Calculated properties

Q: What does DFT (PBE) give for MoReS2Se2 in Pm?
A: The computed E_gap is 0.00 eV.

Task: estimate the r2SCAN meta-GGA result for ordered Ge0.5Si0.5O2 in P21.
Answer: lattice parameter a 4.951 Å, unit-cell parameter b 8.371 Å, c-axis length 5.094 Å, theoretical density 2.961 g cm⁻³, avg. NN distance rNN 1.632 Å and lattice parameter β (conventional cell) 119.0 °

Task: estimate the DFT (PBEsol) result for Zr2Ti2CoPt in C2/m (-2% biaxial strain in the (100) plane).
Answer: lattice parameter a 8.729 Å, unit-cell parameter b 5.195 Å, c-axis length 5.168 Å, theoretical density 9.091 g cm⁻³, avg. NN distance rNN 2.683 Å and shortest Co–neighbor distance in the first coordination shell 2.540 Å

Q: What does MS2 give for ordered Hg0.5Mg0.5Se in P3m1 (P3m1 order with 12% unlike pairs) (remark: doubtful: it includes the strain energy of another functional's geometry)?
A: The energy per atom referenced to the P63mc atomic arrangement is -2.745 meV atom⁻¹.

Q: What does PBE0 give for Ga3As2Sb in I-4m2?
A: The computed E_gap is 1.48 eV.

Q: What does DFT (PBE) give for PbSiSb2 in P3m1?
A: The computed E_gap is 0.00 eV.

Q: What does DFT (PBE) give for CuAu-I-type MnPd?
A: The average volume per atom is 14.8 Å^3/atom.
As measured, it has a volume of 14.84 Å³/atom (diffraction).

Q: What does PW91 give for FeSi-type ruthenium monosilicide?
A: The average volume per atom is 13.5 Å^3/atom.

Task: estimate the DFT (PBE) result for beta-divanadium hydride in C2/m.
Answer: lattice parameter a 4.436 Å, unit-cell parameter b 2.953 Å, c-axis length 4.452 Å, theoretical density 5.905 g cm⁻³, avg. NN distance rNN 1.793 Å and lattice parameter β (conventional cell) 97.17 °
When it is measured, a = 4.457, b = 3.002, c = 4.476 Å (powder, 300 K, on the paper's own axes).

Task: estimate the DFT (PBEsol) result for HfSi3O8 in P2/m.
Answer: effective mass of electrons 0.75 m_0

Task: estimate the DFT (PBEsol) result for a two-dimensional (2D) nanosheet of Sc2BiSbSe4Te2 (-2% biaxial strain in its plane).
Answer: avg. NN distance rNN 2.777 Å, vertical distance between the top and bottom atoms 6.835 Å, shortest Se–neighbor distance in the first coordination shell 2.608 Å and d_max from Se to its first coordination shell 3.037 Å

Q: What does HSE03 give for ordered Cd3P0.5As1.5 in R-3m?
A: The computed E_gap is 0.00 eV.